At the DFT-HSE06 level, a sheet of FeWO4Cl in P4/nmm (1 layer) (remark: not the ground state) shows a maximum site-projected spin moment of 4.153 μB.
According to WC, a Ca₂LaGa₆(101̄0) slab in P6/mmm (12.7 Å film) has an E_vac − EF of 3.85 eV.
At the DFT-r2SCAN level, paramelaconite (Cu₄O₃) shows a DOS near EF (about ±0.4 eV) of 0.170 states/eV per atom, a near-EF spin polarization of -8.81 % and a maximum site-projected spin moment of 0.627 μB. Experiment gives it an ordered moment of 0.46 μB (single crystal, for Cu, single-crystal neutron diffraction).
At the DFT-HSE06 level, the (010) surface of Mg6S5Se in C2/m (16.6 Å film) shows a mean nearest-neighbour distance of 2.527 Å, a slab thickness between the outermost nuclei of 14.96 Å and a shortest interatomic distance of 2.445 Å.
At the DFT-r2SCAN level, Zr₃Ir₂RhIn₃ in P6̄2m (remark: doubtful: the average over energy may be far from the value at the Fermi level itself, and can even change the other way) shows a DOS near EF (about ±0.4 eV) of 0.478 states/eV per atom.
At the SevenNet-0 (machine-learned potential) level, RuNi₄ in Immm shows a bulk modulus of 242 GPa.
According to HSE06@PBE, a pyrite-type MgTe₂(110) slab in Pa3̄ (9.9 Å film) has an IP of 5.39 eV.
According to DFT-PBEsol, a VCoNi₂Si₅(010) slab in Imm2 (7.6 Å film) has a surface energy per unit area of 1.90 J/m2.